Computed values

r2SCAN+D3(BJ) run on 3R-molybdenum disulphide (R3m) finished: atomic volume = 18 Å3/atom; vs expt.: volume 17.61 Å³/atom (diffraction)
PET-OMat-S (machine-learned potential) run on SnCd4S3Se2 (C2/m) finished: atomic volume = 23 Å3/atom